Calculated properties

Q: What does GGA-PBEsol give for Gd2SiWO8 in I-4?
A: The unit-cell edge length a is 5.078 Å, the c is 11.04 Å, the volumetric mass density is 7.635 g/cm^3, the average distance from each atom to its closest neighbor is 1.835 Å, the shortest Gd nearest-neighbour distance is 2.313 Å and the maximum first-shell Gd–neighbour separation r_max is 2.451 Å.

Q: What does GGA-PBEsol give for orthorhombic lanthanum borate?
A: The unit-cell edge length a is 5.802 Å, the b-axis length is 5.084 Å, the c is 8.213 Å, the volumetric mass density is 5.420 g/cm^3, the average distance from each atom to its closest neighbor is 1.585 Å and the shortest B nearest-neighbour distance is 1.373 Å.
Experimentally, LaBO3 (Pnma) has a = 5.874, b = 5.109, c = 8.258 Å (296 K, diffraction, on the paper's own axes). Experimentally, LaBO3 (high-temperature monoclinic, P21/m) has a density of 5.06 g/cm³ (directly measured density).

Task: estimate the GGA-PBE result for HfSiC2 in #156.
Answer: unit-cell edge length a 3.319 Å, c 11.12 Å, volumetric mass density 7.219 g/cm^3 and average distance from each atom to its closest neighbor 1.992 Å

Task: estimate the GGA-PBEsol result for cubic perovskite RbZnF3 in Pm-3m.
Answer: unit-cell edge length a 4.104 Å, volumetric mass density 4.992 g/cm^3 and average distance from each atom to its closest neighbor 2.222 Å
In experiments on RbZnF3 (Pm-3m), a = 4.11 Å (cubic perovskite, low-temperature phase).